Simulation summary

| compound | space group | system | method | result | measured |
|---|---|---|---|---|---|
| La2SnO2 | I4/mmm | - | r²SCAN | optical transmission window width above the lowest-energy plasmon 0.66 eV; spectral width of the hyperbolic region 1.64 eV; CIE 1976 a,b chroma 34; L* value 46; CIELAB a* 25; b* -24 | - |
| BaBe3O4 | P-62c | - | r²SCAN | ΔEf -2.94 eV atom⁻¹ | - |
| K2NaInAs2 | #72 | - | r²SCAN+rVV10 | V/N 28.7 Å^3/atom | volume 29.26 Å³/atom (diffraction) |
| Bi2SeS2 | #160 | wavelength: 940, thickness: 800, diameter: 10, bias: 2.8, gap: HSE06, bands: hse06 | HSE06, with r²SCAN's spin-orbit correction | calculated absorber energy bandgap (Eg) in the photodiode 0.45 eV | - |
| Zr3O3N2 | #63 | - | DD-r²SCANH with spin-orbit coupling | Eg^dir − Eg (DD-r2SCANH) 0.14 eV | - |
| KY2CuS4 | #63 | - | HSE | V/N 22.9 Å^3/atom | volume 22.50 Å³/atom (diffraction) |
| Ga4SnSb2Te | I-4 | - | r²SCAN+rVV10 | density 5.51 g/cm^3; energy above the convex hull of competing phases 26 meV/atom; cohesive energy 3.14 eV atom⁻¹ | - |
| Cu4Au3Al2 | P-1 | - | r²SCAN | V/N 14.1 Å^3/atom | - |
| Zn4TeSe2S | #160 | - | HSE | calculated Eg^dir 1.33 eV; density 5.06 g/cm^3; energy above the convex hull of competing phases 40 meV/atom | - |
| Na2Sr4N | #141 | - | r²SCAN | shear modulus G 11 GPa; Young's modulus 27 GPa | - |
| CaCd3Se4 | #121 | - | Boltzmann equation in r²SCAN+rVV10 | relative coherence contribution to the lattice thermal conductivity at room temperature (BTE, r2SCAN) 6.17 %; lattice thermal conductivity anisotropy κ_max/κ_min at room temperature (dispersion-corrected r2SCAN) 1.05; lowest directional κL at room temperature (r2SCAN+vdW) 1.88 W/m-K; r2SCAN+vdW average phonon linewidth-to-frequency ratio at room temperature 2.9 %; mean κ_lat at room temperature obtained by solving the phonon Boltzmann equation with r2SCAN force constants 1.94 W/m-K | - |
| CuGaSiSe4 | #82 | - | MPB, on r²SCAN with the gap of HSE06 | minimum pitch between two waveguides at 1550 nm 1460 nm | - |
| CaMn2As2 | #164 | - | r²SCAN | V/N 21.5 Å^3/atom | - |
| SrZn2As2 | P-3m1 | (20-21) surface | r²SCAN | surface formation energy 0.59 J/m2 | - |
| PdSbTe | P213 | - | GGA-PBEsol | ΔEf -0.40 eV atom⁻¹ | - |
| Bi4As3Se | #6 | - | the Boltzmann equation for a metal (r²SCAN, scaled by Ziman's formula, with PBEsol's spin-orbit correction) | r2SCAN Ziman electron-phonon resistivity at 77 K, SOC-corrected where applicable 26.60 μΩ-cm | - |